Within r2SCAN, Cu$_{2}$CdSiTeS$_{3}$ in Cm, no. 8 is found to have a lattice dilation term of the bandgap temperature coefficient at 300 K of -0.12 meV/K, a band gap shift due to zero-point lattice expansion of -22 meV and a ΔE$_{g}$(300 K) from thermal expansion (incl. zero-point) of -43 meV. Within r2SCAN, rock-salt CaS in Fm-3m is found to have a (∂E$_{g}$/∂T)_V at 300 K of -0.32 meV/K, a constant-volume zero-point band-gap renormalisation of -148 meV and an electron-phonon renormalization of the band gap at 300 K (fixed lattice) of -196 meV. Within r2SCAN, ZnAl$_{2}$GeN$_{4}$ in I-42m, no. 121 is found to have a temperature coefficient of the band gap at 300 K of -0.45 meV/K, an energy gap shift due to zero-point motion of -338 meV, a band-gap renormalisation ΔE$_{g}$ at T = 300 K of -403 meV, a thermal shift of the energy gap on going from 0 to 300 K of -65 meV and an isotropic average of the electronic dielectric tensor of 4.90. Within r2SCAN, orthorhombic BaSi$_{2}$O$_{5}$ is found to have a temperature coefficient of the band gap at 300 K of -1.57 meV/K, an energy gap shift due to zero-point motion of -694 meV, a band-gap renormalisation ΔE$_{g}$ at T = 300 K of -1005 meV, a thermal shift of the energy gap on going from 0 to 300 K of -311 meV and an isotropic average of the electronic dielectric tensor of 2.60. enargite-type Cu$_{3}$PSe$_{4}$ was studied in r2SCAN, where its (∂E$_{g}$/∂T)_V at 300 K equals -0.07 meV/K, its constant-volume zero-point band-gap renormalisation equals -26 meV and its electron-phonon renormalization of the band gap at 300 K (fixed lattice) equals -33 meV. SrCa$_{2}$O$_{3}$ in P-3m1, no. 164 was studied in r2SCAN, where its lattice dilation term of the bandgap temperature coefficient at 300 K equals 0.02 meV/K, its band gap shift due to zero-point lattice expansion equals 5 meV and its ΔE$_{g}$(300 K) from thermal expansion (incl. zero-point) equals 9 meV. Measurements on Mg2Si (Fm-3m) find an electronic permittivity of 13.3 (300 K, quoted from Madelung's handbook). Within r2SCAN, antifluorite Mg$_{2}$Si is found to have a temperature coefficient of the band gap at 300 K of -0.12 meV/K, an energy gap shift due to zero-point motion of -35 meV, a band-gap renormalisation ΔE$_{g}$ at T = 300 K of -56 meV, a thermal shift of the energy gap on going from 0 to 300 K of -21 meV and an isotropic average of the electronic dielectric tensor of 12.80. Within r2SCAN, Mg6TiO8 in Fm-3m is found to have a (∂E$_{g}$/∂T)_V at 300 K of -0.53 meV/K, a constant-volume zero-point band-gap renormalisation of -840 meV and an electron-phonon renormalization of the band gap at 300 K (fixed lattice) of -896 meV. Within r2SCAN, RaGaSiH in P3m1 is found to have a (∂E$_{g}$/∂T)_V at 300 K of -0.27 meV/K, a constant-volume zero-point band-gap renormalisation of -61 meV and an electron-phonon renormalization of the band gap at 300 K (fixed lattice) of -116 meV. ordered In$_{0.25}$Al$_{0.75}$As in P-43m, no. 215 was studied in r2SCAN, where its lattice dilation term of the bandgap temperature coefficient at 300 K equals -0.07 meV/K, its band gap shift due to zero-point lattice expansion equals -24 meV and its ΔE$_{g}$(300 K) from thermal expansion (incl. zero-point) equals -30 meV. Zn3BeO4 in Pmn21 was studied in r2SCAN, where its temperature coefficient of the band gap at 300 K equals -0.42 meV/K, its energy gap shift due to zero-point motion equals -343 meV, its band-gap renormalisation ΔE$_{g}$ at T = 300 K equals -406 meV, its thermal shift of the energy gap on going from 0 to 300 K equals -63 meV and its isotropic average of the electronic dielectric tensor equals 3.80. Within r2SCAN, 2H-GaS is found to have a (∂E$_{g}$/∂T)_V at 300 K of -0.45 meV/K, a constant-volume zero-point band-gap renormalisation of -106 meV and an electron-phonon renormalization of the band gap at 300 K (fixed lattice) of -194 meV. orthorhombic MgGeN$_{2}$ was studied in r2SCAN, where its lattice dilation term of the bandgap temperature coefficient at 300 K equals -0.13 meV/K, its band gap shift due to zero-point lattice expansion equals -70 meV and its ΔE$_{g}$(300 K) from thermal expansion (incl. zero-point) equals -88 meV. La$_{2}$ZnPtO$_{6}$ in P2$_{1}$/c, no. 14 was studied in r2SCAN, where its (∂E$_{g}$/∂T)_V at 300 K equals -0.59 meV/K, its constant-volume zero-point band-gap renormalisation equals -355 meV and its electron-phonon renormalization of the band gap at 300 K (fixed lattice) equals -444 meV. Within r2SCAN, trigonal YOF is found to have a lattice dilation term of the bandgap temperature coefficient at 300 K of -0.06 meV/K, a band gap shift due to zero-point lattice expansion of -15 meV and a ΔE$_{g}$(300 K) from thermal expansion (incl. zero-point) of -24 meV. Fr$_{2}$PdCl$_{6}$ in Fm-3m, no. 225 was studied in r2SCAN, where its lattice dilation term of the bandgap temperature coefficient at 300 K equals 0.16 meV/K, its band gap shift due to zero-point lattice expansion equals 9 meV and its ΔE$_{g}$(300 K) from thermal expansion (incl. zero-point) equals 52 meV.